Computed values

CrCaB3O7 (#67), calculated at 300 K | r2SCAN+U | lattice contribution to the thermal conductivity along a within one grain of size 100 nm 7.0 W m⁻¹ K⁻¹ | b-axis lattice thermal conductivity of a single 100 nm grain 7.0 W m⁻¹ K⁻¹ | single-grain lattice thermal conductivity κl (c axis, 100 nm grain) 7.2 W m⁻¹ K⁻¹
gahnite (Al2ZnO4), calculated at 300 K | r²SCAN | median mean free path of heat-carrying phonons 110 nm | median vg of heat-carrying phonons 4.4 km s⁻¹ | median relaxation time of heat-carrying phonons 21 ps
LaKGeS4 (#4) | r2SCAN+rVV10 | distance to the convex hull 0.0 meV atom⁻¹ | cohesive energy 4.60 eV/atom | volumetric mass density 3.43 g/cc
sphalerite-type CdTe | r2SCAN+rVV10 | pressure coefficient of the highest-frequency mode 6.0 cm-1/GPa | −∂ln ν/∂ln V for the topmost phonon mode 1.80 | lowest mode gamma of vibrations at 50 cm-1 or higher 1.8 | incompressibility 42 GPa; vs experiment: bulk modulus = 42.4 GPa
Hf2Lu2O7 (#12) | r²SCAN | constant-volume specific heat capacity at 298 K 0.264 J/g·K
WRbCsS4 (#11) | r2SCAN+rVV10 | rms displacement of W along the a axis at 298 K 0.136 Å | rms displacement of W along the b axis at 298 K 0.134 Å | root mean square atomic displacement (W, ∥ c, 298 K) 0.132 Å | rms displacement of S along the a axis at 298 K 0.170 Å | rms displacement of S along the b axis at 298 K 0.170 Å | root mean square atomic displacement (S, ∥ c, 298 K) 0.171 Å
CuScTe2 (R3m) | r2SCAN+rVV10 (remark: without LO-TO splitting) | maximum zone-center phonon frequency (no LO-TO splitting) 264 cm^-1
CrSr3Sb2O9 (#164) | r2SCAN+U (remark: has imaginary modes; may be too low, without LO-TO splitting) | high-frequency edge of the phonon DOS 699 cm^-1
KHC3O2 (#14), n-type carriers | r2SCAN with spin–orbit coupling (remark: The electrons are so heavy that they may hop rather than move in bands, which the calculation assumes) | thermopower at 900 K for a doping level of 1e+18 cm⁻³ -789 μV/K | thermopower at 900 K for a doping level of 1e+19 cm⁻³ -590 μV/K | thermopower at 900 K for a doping level of 1e+20 cm⁻³ -391 μV/K | thermopower at 900 K for a doping level of 1e+21 cm⁻³ -186 μV/K
W7Ta (#123) | r²SCAN | resistivity at 300 K with current parallel to a 5.4 μΩ cm | electrical resistivity along the c axis at 300 K 5.5 μΩ cm
K2AsH (#63) | r2SCAN+rVV10 | high-frequency edge of the phonon DOS 2019 cm^-1 | highest long-wavelength LO phonon frequency ωLO 2019 cm^-1 | first moment of the normalized phonon density of states 306 cm^-1 | Debye temp. (from avg. phonon frequency) 587 K | largest gap in the phonon spectrum 1581 cm^-1 | ZPE 56.9 meV atom⁻¹
MgGa2Se4 (I-4) | r2SCAN and r2SCAN+rVV10 (remark: signs depend on the cell's orientation) | electrooptic constant r41 -3.01 pm/V | electrooptic constant r63 -2.73 pm/V | electrooptic constant r13 0.74 pm/V | electrooptic constant r51 0.50 pm/V